Formula  Space group  System  Method  Remark  Result  experiment
TiMo2Ge2  P4/mbm  -  TM  -  computed band gap Eg 0.0 eV  -
B20 PtAl  -  -  HSE  -  mean density of states in a window of roughly ±0.2 eV centred on EF 0.160 states/eV per atom  -
Ni2TiO4 (nickel orthotitanate)  Fd-3m  -  GGA-PBEsol  -  heat of formation -1.7 eV atom⁻¹  -
TiMo3  Fm-3m  biaxially strained by +1% in the (111) plane  BEEF-vdW  -  V/N 16 A^3/atom  -
chalcopyrite silver aluminum sulfide  -  applied [110]–[001] shear of +4.5%  GGA-PBEsol  -  electron band mass 0.21 m₀  -
AlB2-type chromium diboride  P6/mmm  -  vdW-DF2  -  mean density of states in a window of roughly ±0.2 eV centred on EF 0.710 states/eV per atom; mean magnitude of the group velocity on the Fermi surface 2.983 10⁵ m/s; spin polarization around the Fermi energy 34.28 %; largest local magnetic moment (spin contribution) 1.104 Bohr magnetons  ordered moment = 0.5 μB (hexagonal C32 (AlB2-type), single crystal, for Cr, neutron scattering)
Pd4Cd3  R-3  -  HSE  -  V/N 17 A^3/atom  -
Li2NiBr5  Cm  -0.8% biaxial strain in the (010) plane  HSE  -  net magnetic moment μ 0.0 μ_B/atom  -
SrGa2 (strontium digallide)  P6/mmm  -  GGA-PBEsol  -  Debye temperature derived from elastic moduli 294.0 K  -
Ca2SiTe4  Imma  Imma atomic arrangement with 62% mixed pairs  HSE  doubtful: it includes the strain energy of another functional's geometry  ΔE vs. Cmmm order 237.3 meV per atom  -
Cu4Al2InBS8  C2  biaxially strained by +0.5% in the (001) plane  r²SCAN  -  electron band mass 0.24 m₀  -
In6AlSb3As4  R3m  -  GGA-PBEsol  -  heat of formation 0.0 eV atom⁻¹  -
Pt8Zr  I4/mmm  -  SevenNet-l3i5 (machine-learned potential)  -  V/N 16 A^3/atom  -
Zr2IrSi2  Immm  -  WC  doubtful: the average over energy may be far from the value at the Fermi level itself, and can even change the other way  mean density of states in a window of roughly ±0.2 eV centred on EF 0.557 states/eV per atom  -
Na2TaVS4  P-6  -  r²SCAN  -  mh* (harmonic average over directions) 1.500 m₀; ΔE vs. P-6m2 order -2.579 meV per atom  -
MgPb3Sn2Se6  P3m1  -  HSE  -  V/N 27 A^3/atom  -